Formula; Space group; Case; measured; Theory; Remark; Result
monoclinic CsH2PO4; No. 11; -4.5% [001] uniaxial strain, lateral dimensions fixed; unstrained CsH2PO4 (P21): highest zone-centre phonon = 2680 cm⁻¹ (80 K, Raman); r2SCAN; without LO-TO splitting; highest optical phonon frequency at Γ 2915 1/cm
rhombohedral ZnSnN2; No. 160; -; -; PET-MAD-S 1.6 (machine-learned potential); -; lowest zone-centre optic mode frequency (negative when imaginary) 97.10 1/cm